{"formula": "KNbF6", "sg": "P42/mcm, no. 132", "xc": "HSE06@PBE", "calculated widest band gap in the vicinity of the Fermi level [eV]": 8.075, "calculated energy gap between occupied and unoccupied states [eV]": 8.075}
{"formula": "MoN", "sg": "P63/mmc, no. 194", "case": "C on the N site, site fraction 1/16", "xc": "DFT-PBEsol", "density of electronic states g(E) within roughly 0.4 eV on either side of the Fermi level [states/eV per atom]": 0.387}
{"formula": "fcc Cu(111) surface", "case": "12.3 Å thick film", "xc": "DFT-r2SCAN", "work function Φ [eV]": 4.9, "observed": "work function 4.94 eV (single crystal, (111) face, clean surface)"}
{"formula": "Al3B2P2As3(11-20) surface", "sg": "R3m, no. 160", "case": "3.7 Å thick film", "xc": "DFT-PBEsol", "E_vac − E_CBM [eV]": 3.9}
{"formula": "SnSi2Ge3", "sg": "Imm2, no. 44", "xc": "SevenNet-0 (machine-learned potential)", "ΔEf [eV per atom]": 0.0}
{"formula": "Bi4SeTe5", "case": "neutral Bi vacancy (next to 2 Se and 4 Te) in a sheet, 20-atom cell", "xc": "DFT-PBEsol", "remark": "doubtful: the cell, or its vacuum, may be too small for this result", "work function Φ [eV]": 5.3}
{"formula": "LiCl", "sg": "P63mc", "case": "(10-10) surface, 13.6 Å film", "xc": "PBE+D3(BJ)", "ionisation energy [eV]": 7.6}
{"formula": "LiBiO3(11-20) surface", "sg": "R-3c, no. 167", "case": "10.8 Å thick film", "xc": "PBE+D3(BJ)", "remark": "doubtful: the gap is so narrow that the bands may be crossed or inverted", "calculated electronic band gap [eV]": 0.1, "observed": "bulk LiBiO3 (Pccn): optical gap 1.63 eV (diffuse reflectance)"}
{"formula": "Sr4Zr3TiO12", "sg": "Im-3m", "xc": "rigid-ion Morse (force field)", "volume per atom [Å³/atom]": 14}
{"formula": "CdO", "sg": "Fm-3m", "case": "In substituting for Cd, 25% In", "xc": "WC", "density of electronic states g(E) within roughly 0.4 eV on either side of the Fermi level [states/eV per atom]": 0.124}
{"formula": "GeSi2O6", "sg": "C2, no. 5", "case": "neutral vacancy on the Si sublattice, simulation box of 36 atoms", "xc": "DFT-PBEsol", "calculated widest band gap in the vicinity of the Fermi level [eV]": 2.846}
{"formula": "MoGeSi(110) surface", "sg": "I4mm, no. 107", "case": "4.6 Å thick film", "xc": "optB88-vdW", "calculated electronic band gap [eV]": 0.0}
{"formula": "breithauptite (NiSb)", "sg": "P63/mmc, no. 194", "xc": "DFT-PBE", "density of electronic states g(E) within roughly 0.4 eV on either side of the Fermi level [states/eV per atom]": 0.605}
{"formula": "Cd5SSe2Te2(11-20) surface", "sg": "R3m, no. 160", "case": "4.5 Å thick film", "xc": "DFT-PBE", "average nearest-neighbor distance ⟨dNN⟩ [Å]": 2.612, "geometric slab thickness excluding atomic radii [Å]": 3.084, "shortest nearest-neighbor distance [Å]": 2.488}
{"formula": "InGaSb2(11-20) surface", "sg": "P3m1, no. 156", "case": "9.1 Å thick film", "xc": "DFT-HSE06", "E_vac − E_CBM [eV]": 3.7}
{"formula": "Na2PdC2", "sg": "P-3m1, no. 164", "case": "neutral Pd-on-Na antisite, biaxial ε∥ = -2%, (0001) plane in the ordered lattice's basis, cell size 30 atoms", "xc": "DFT-r2SCAN", "remark": "doubtful", "net spin magnetic moment per cell [μB]": 1}
{"formula": "Sn3Ge4Si3", "sg": "Cm, no. 8", "case": "neutral Ge-on-Si antisite (next to 1 Ge and 3 Si), simulation box of 30 atoms", "xc": "DFT-PBEsol", "calculated energy gap between occupied and unoccupied states [eV]": 0.000}
{"formula": "B2 ScAg", "sg": "Pm-3m", "case": "(110) surface, 14.6 Å film", "xc": "MACE-MPA-0 (machine-learned potential)", "surface energy per unit area [J/m²]": 1.1}
{"formula": "TiGeN2O", "sg": "Cc, no. 9", "xc": "DFT-PBE", "volume per atom [Å³/atom]": 16}
{"formula": "hexagonal CdTe", "xc": "Stillinger-Weber (force field)", "volume per atom [Å³/atom]": 34, "observed": "CdTe (F-43m): volume 34.01 Å³/atom (diffraction)"}
{"formula": "MoTe2", "sg": "P21/m, no. 11", "case": "2D form, 1 layer thick", "xc": "DFT (LDA)", "density of electronic states g(E) within roughly 0.2 eV on either side of the Fermi level [states/eV per atom]": 0.270}
{"formula": "cubic ScB12(001) surface", "case": "3.7 Å thick film", "xc": "optB88-vdW", "density of electronic states g(E) within roughly 0.2 eV on either side of the Fermi level [states/eV per atom]": 0.419}
{"formula": "ScInN2", "sg": "P-3m1, no. 164", "case": "neutral vacancy on the N sublattice (next to 6 Sc), 36-atom supercell, elemental reference states", "xc": "revPBE", "remark": "doubtful: it includes the strain energy of another functional's geometry", "energy of formation [eV]": 3.9}
{"formula": "NaHFCl(11-20) surface", "sg": "R3m, no. 160", "case": "4.1 Å thick film", "xc": "DFT-PBE", "calculated smallest valence-to-conduction band gap at the same k-point [eV]": 5.329}